Calculated properties

With PBE+D3(BJ), we obtain for 1T-HfSe2 in P-3m1 (+2.4% shear strain between [11-20] and [0001]) a lowest optical phonon at the zone centre (negative if imaginary) of 97.80 cm⁻¹. Calculations on ε-Ag3Sn in Pmmn, #59 (biaxial ε∥ = -1.5%, (001) plane) with PET-OMAD-S (machine-learned potential) yield a volume of 17.9 Å³/atom. Measurements on unstrained Ag3Sn (Pmmn) find a volume of 18.49 Å³/atom (diffraction). With rev-vdW-DF2, we obtain for BiO6Pb2V in P4/mmm, #123 (remark: not the ground state) a density of states at the Fermi level of 0.141 states/eV per atom, a spin polarisation near the Fermi level of 61.64 % and a largest spin moment on one atom of 0.934 μB. Calculations on MoN4TaW2 in P3m1, #156 (uniaxial strain ∥ [1-100]: -3.6%) with GGA-PBEsol yield a volume of 9.9 Å³/atom. With HSE06@PBE, we obtain for Al4SSe2Te in P3m1, #156 (uniaxial strain ∥ [1-100]: -1.6%) a calculated band gap of 0.87 eV. With SevenNet-l3i5 (machine-learned potential), we obtain for Ca2F6Sr in P-3m1, #164 (remark: without LO-TO splitting) a top optical phonon of 354 cm-1. Calculations on CdS3Se2Zn4 in R3m, #160 with r²SCAN (remark: without LO-TO splitting) yield a top optical phonon of 338 cm-1. Calculations on AuGaF4 in Cmmm with r²SCAN (remark: doubtful) yield a hole mass (harmonic mean over directions) of 1.843 m_e. With LDA, we obtain for rhenium ditelluride (ReTe2) in P-3m1, #164 a net moment of 0.32 μB/atom. Calculations on GaInS2 in P-6m2, #187 with PBE+D3(BJ) yield a hole mass (harmonic mean over directions) of 0.357 m_e, a shear modulus (Hill average) of 19.03 GPa, a Young's modulus (Hill average) of 47.65 GPa, an elastic constant C11 of 88.19 GPa and an elastic constant C12 of 28.17 GPa. With rigid-ion Morse (force field), we obtain for MgO2Zn in P4/mmm, #123 (uniaxial strain ∥ [110]: -3%) a volume of 9.2 Å³/atom. With GLLB-SC, we obtain for a two-dimensional (2D) nanosheet of tin selenide (SnSe) a calculated band gap of 1.44 eV. Calculations on CSiTaW in R3m, #160 with MACE-MPA-0 (machine-learned potential) yield a volume of 13.4 Å³/atom. With r²SCAN, we obtain for tetragonal lead titanate in P4mm, #99 a calculated smallest direct gap of 2.727 eV. Calculations on AsGaInSb in Cm, #8 with PET-MAD-S 1.6 (machine-learned potential) yield an energy of formation of -0.27 eV/atom. With PET-MAD-S 1.6 (machine-learned potential), we obtain for AlBrCuN in I212121, #24 (biaxial ε∥ = -0.8%, (001) plane) an energy relative to the unstrained cell of 1.323 meV/atom and a mean in-plane stress, positive in tension of -1.654 GPa. Calculations on rock-salt strontium oxide in Fm-3m, #225 with GGA-PBEsol (remark: without LO-TO splitting) yield a top optical phonon of 206 cm-1. Experimentally, it has a highest zone-centre phonon of 227 cm⁻¹ (infrared dielectric response). With GGA-PBEsol, we obtain for BaO6SrTa2 in P4/mmm, #123 (uniaxial strain ∥ [100]: +0.8%) a volume of 13.4 Å³/atom. Calculations on Na2AlBZrO6 in R3m with GGA-PBE yield a volume of 13.3 Å³/atom. With r²SCAN, we obtain for AlGa2Sb3 in P3m1, #156 a volume of 29.0 Å³/atom. With rev-vdW-DF2, we obtain for Ge2BiSbSe5 in R3m (-0.5% biaxial strain in the (0001) plane) a volume of 26.1 Å³/atom. With GGA-PBE, we obtain for HfO8Zr3 in Amm2, #38 (biaxial ε∥ = -1.5%, (001) plane) a mean electron mass of 0.90 m_e. Calculations on fcc Ir in Fm-3m with LAK yield a volume of 14.6 Å³/atom. Experimentally, it has a volume of 14.15 Å³/atom (diffraction). Calculations on zinc-blende cadmium telluride with GGA-PBE yield a mean electron mass of 0.05 m_e. In the lab, it shows an electron mass of 0.11 m_e (density-of-states). With GGA-PBEsol, we obtain for GeN4Si2 in Imma, #74 (remark: without LO-TO splitting) a top optical phonon of 903 cm-1. Calculations on Ge2NiPd in P21/m, #11 (biaxial ε∥ = -1%, (001) plane) with PET-MAD-S 1.6 (machine-learned potential) yield an energy relative to the unstrained cell of 1.681 meV/atom and a mean in-plane stress, positive in tension of -1.843 GPa. Calculations on Ba2O6PbZr in P4/mmm, #123 (+1% biaxial (110) strain at constant perpendicular cell length) with vdW-DF-C09 yield a calculated smallest direct gap of 1.257 eV. Calculations on BiCuF6Rb2 in P4/mmm, #123 with GGA-PBE yield a volume of 20.0 Å³/atom. With MS2, we obtain for RuMn3O8 in Pm (+1.6% uniaxial strain along [100], other dimensions held) (remark: not the ground state) a density of states within about 0.4 eV of the Fermi level of 0.170 states/eV per atom, a spin polarisation near the Fermi level of -0.93 % and a largest spin moment on one atom of 2.713 μB. Calculations on Al5Cu3 in Pmm2, #25 (under uniaxial strain of -2.25% in the [001] direction, other dimensions fixed) with GGA-PBE (remark: doubtful) yield an energy relative to the unstrained cell of 3.680 meV/atom. With HSE06@PBE, we obtain for α-Ga2O3 in R-3c a calculated band gap of 3.98 eV. As measured, it has a band gap of 5.1 eV (α, corundum). Calculations on As2FGaHf in P-6m2, #187 with HSE yield a calculated band gap of 0.00 eV.